{"formula": "CoNiSi4", "sg": "#166", "case": "ε_biax = +1% in the (10-10) plane", "xc": "PET-MAD-S 1.6 (machine-learned potential)", "volume [Å3/atom]": 12.8}
{"formula": "rock-salt hafnium mononitride", "sg": "#225", "xc": "r2SCAN", "volume [Å3/atom]": 11.5, "experiment": "volume = 11.53 Å³/atom (diffraction)"}
{"formula": "ordered BaZr0.5Ti0.5O3", "sg": "#123", "case": "uniaxially strained by +1% along [110]", "xc": "PET-MAD-S 1.6 (machine-learned potential)", "volume [Å3/atom]": 13.9}
{"formula": "1T-TiSe2", "sg": "P-3m1", "case": "at 6 GPa", "xc": "GFN1-xTB (tight binding)", "remark": "doubtful: it relaxed to a cell whose proportions differ from the given one's by over 8%", "volume [Å3/atom]": 17.8, "experiment": "TiSe2 (P-3m1) at ambient pressure: volume = 21.60 Å³/atom (diffraction)"}
{"formula": "Mg2Cu3Ag", "sg": "#166", "xc": "EAM (force field)", "volume [Å3/atom]": 16.4}
{"formula": "Ga3SbAs2", "sg": "#156", "xc": "LDA", "volume [Å3/atom]": 24.0}
{"formula": "Si3CGe2", "sg": "#156", "xc": "SCAN", "volume [Å3/atom]": 17.5}
{"formula": "ordered CuIn0.5Ga0.5O2", "sg": "#51", "case": "uniaxially strained by +1.5% along [001]", "xc": "SevenNet-0+D3(BJ) (machine-learned potential)", "volume [Å3/atom]": 12.6}
{"formula": "CuBiOTe", "sg": "#129", "case": "ε_biax = +0.5% in the (001) plane", "xc": "MACE-MPA-0 (machine-learned potential)", "volume [Å3/atom]": 20.1}
{"formula": "InGa2AsSb2", "sg": "#119", "xc": "r2SCAN", "volume [Å3/atom]": 28.6}
{"formula": "Ca5Ni2VO10", "sg": "#139", "xc": "PBE+U", "volume [Å3/atom]": 12.4}
{"formula": "CoNi2Si6", "sg": "#71", "case": "uniaxially strained by -1% along [100]", "xc": "PBEsol", "volume [Å3/atom]": 12.7}
{"formula": "GdFe4Ga2", "sg": "#58", "xc": "PBE+U", "volume [Å3/atom]": 15.2}
{"formula": "Mo3WTe8", "sg": "Imm2", "xc": "r²SCAN+rVV10", "volume [Å3/atom]": 25.8}
{"formula": "Mg4Cl5F3", "sg": "#215", "xc": "PBEsol", "volume [Å3/atom]": 16.8}
{"formula": "Ba3SnTi2O9", "sg": "#38", "xc": "MACE-MPA-0+D3(BJ) (machine-learned potential)", "volume [Å3/atom]": 13.5}
{"formula": "Sn3STe2", "sg": "#139", "xc": "PBE", "volume [Å3/atom]": 30.2}
{"formula": "InGaNAs", "sg": "#156", "xc": "optB88-vdW", "volume [Å3/atom]": 20.1}
{"formula": "ordered Ta0.5Nb0.5Sb", "sg": "#44", "case": "ε_biax = +0.8% in the (100) plane", "xc": "PBEsol", "volume [Å3/atom]": 20.7}
{"formula": "vanadium mononitride (VN)", "sg": "#225", "case": "at p = 9 GPa", "xc": "PBEsol", "volume [Å3/atom]": 8.3, "experiment": "VN (Fm-3m) at ambient pressure: volume = 8.79 Å³/atom (diffraction)"}
{"formula": "ordered Co2Ge0.5Si0.5", "sg": "#187", "case": "at p = 6 GPa", "xc": "LDA", "volume [Å3/atom]": 10.3}
{"formula": "vanadium(III) oxide chloride (VOCl)", "sg": "#59", "xc": "vdW-DF2", "volume [Å3/atom]": 17.5, "experiment": "volume = 16.44 Å³/atom (diffraction)"}
{"formula": "Ga4Al4N7As", "sg": "#6", "case": "at p = 3 GPa", "xc": "PET-OMat-S (machine-learned potential)", "volume [Å3/atom]": 12.2}
{"formula": "Y3Sc2GaN6", "sg": "#156", "case": "ε_biax = -0.8% in the (11-20) plane", "xc": "PBEsol", "volume [Å3/atom]": 12.3}
{"formula": "wurtzite gallium(III) phosphide", "case": "uniaxially strained by -1% along [11-20]", "xc": "SevenNet-0+D3(BJ) (machine-learned potential)", "volume [Å3/atom]": 20.1, "experiment": "unstrained GaP (F-43m): volume = 20.24 Å³/atom (diffraction)"}
{"formula": "Pb2SSe", "sg": "R-3m", "case": "at 0.5 GPa", "xc": "PET-OMat-S (machine-learned potential)", "volume [Å3/atom]": 28.2}
{"formula": "BaSrHfSnO6", "sg": "#216", "xc": "PET-OMAD-S (machine-learned potential)", "volume [Å3/atom]": 13.9}
{"formula": "ordered In0.25Ga0.75Te", "sg": "#156", "xc": "PBE+D3(BJ)", "volume [Å3/atom]": 31.0}
{"formula": "ordered ZnS0.5Se0.5", "sg": "#115", "xc": "r2SCAN", "volume [Å3/atom]": 21.1}
{"formula": "AgAl", "sg": "#187", "xc": "EAM (force field)", "remark": "doubtful: it relaxed to a cell whose proportions differ from the given one's by over 8%", "volume [Å3/atom]": 16.9, "experiment": "AgAl (R-3m): volume = 17.18 Å³/atom (diffraction)"}
{"formula": "ZrWO4", "sg": "#123", "xc": "PBEsol", "volume [Å3/atom]": 10.3}
{"formula": "Co3Cu4Al5", "sg": "Cmm2", "xc": "EAM (force field)", "volume [Å3/atom]": 14.3}